According to vdW-DF-cx, GaAlP2 (Pmm2) (remark: doubtful: it includes the strain energy of another functional's geometry) has a formation energy per atom of -0.50 eV/atom.
According to PBEsol+D3, fluorite CdF2 (Fm-3m) has an average volume per atom of 12.9 Å^3/atom. Measurements on it find a volume of 13.03 Å³/atom (diffraction).
According to r2SCAN, Y3ScC2Te2 (P3m1) has a DOS near E_F (about ±0.2 eV) of 0.123 states/eV per atom.
According to r²SCAN+D3(BJ), BaPtGa3 (I4mm) has a formation energy per atom of -0.71 eV/atom.
At the PBEsol level, GaInSc2N4 (R-3m) shows an average volume per atom of 11.1 Å^3/atom.
At the GW (G₀W₀@PBE) level, PtK2S2 (Cmc21) (under 2 GPa) shows a calculated bandgap of 2.63 eV.
According to PBEsol, Ga3NiPt2Y3 (P-62m) (remark: doubtful) has a DOS near E_F (about ±0.2 eV) of 0.719 states/eV per atom.
According to HSE06, TiAg3F7 (Cm) has a calculated bandgap of 4.01 eV.
According to HSE06, Sr2PbO4-type cadmium orthostannate (biaxially strained by -1.2% in the (100) plane) has a longest Cd–neighbour distance in the first coordination sphere of 2.426 Å and an ε_zz (z normal to the (100) plane) of 0.993 %.
At the r2SCAN level, CZTSe (I-42m) (-1.6% uniaxial strain parallel to [110]) shows a softest optical mode frequency at q = 0 (negative if unstable) of 58.87 cm-1.
According to r2SCAN, Al2Pd (Fm-3m) (+4.5% shear deformation between [110] and [001]) has a mean nearest-neighbour distance of 2.536 Å, a minimum first-shell distance around Pd of 2.536 Å and a longest Pd–neighbour distance in the first coordination sphere of 2.579 Å.
At the MACE-MPA-0 (machine-learned potential) level, Cu3Ni2 (P-3m1) (remark: without LO-TO splitting) shows a maximum zone-center phonon frequency (no LO-TO splitting) of 271 cm-1.
At the PBEsol level, Mg2RhAlIn2 (C2/m) (remark: doubtful: the cell and its end members may not have kept one structure) shows a formation energy referenced to the R-3m phases of Mg2RhAl3 and Mg2RhIn3 of 16.78 meV/atom.
According to r²SCAN+D4, AlCd2AgS4 (I-42m) has a m_e* of 0.21 m0.
According to WC, Sn2Ir3Ti3Li3Si (Imm2) (remark: doubtful: it includes the strain energy of another functional's geometry) has a formation energy referenced to the F-43m phases of LiTiIrSn and LiTiIrSi of 5.775 meV/atom.
According to r2SCAN, Al2PtTa (Cmmm) has an average volume per atom of 15.5 Å^3/atom.
According to PET-OMat-S (machine-learned potential), antiperovskite InCo3N (keeping the Co3PdN lattice) (remark: without LO-TO splitting) has a maximum zone-center phonon frequency (no LO-TO splitting) of 552 cm-1.
At the BEEF-vdW level, hcp gold shows a DOS near E_F (about ±0.2 eV) of 0.299 states/eV per atom and an average Fermi velocity of 12.99 10⁵ m/s.
According to PBEsol, Co2BaF6 (P-31m) (+1.6% uniaxial strain parallel to [11-20]) has an average volume per atom of 15.3 Å^3/atom.
At the WC level, ScY2CdC (P4/mmm) shows a calculated bandgap of 0.00 eV.
According to MS2, WP2 (Cmc21) (+2% biaxial strain in the (100) plane) has a DOS near E_F (about ±0.2 eV) of 0.171 states/eV per atom.
At the rVV10 level, W3MoS4Te4 (P3m1) (-3% biaxial strain in the (0001) plane, other dimensions held) shows a softest optical mode frequency at q = 0 (negative if unstable) of 16.65 cm-1.
At the HSE06 level, Hf2MoNi (P4/mmm) shows a formation energy per atom of -0.22 eV/atom.
According to PBEsol, PbIn2CaBr6 (R3) has a static dielectric constant κ of 14.4.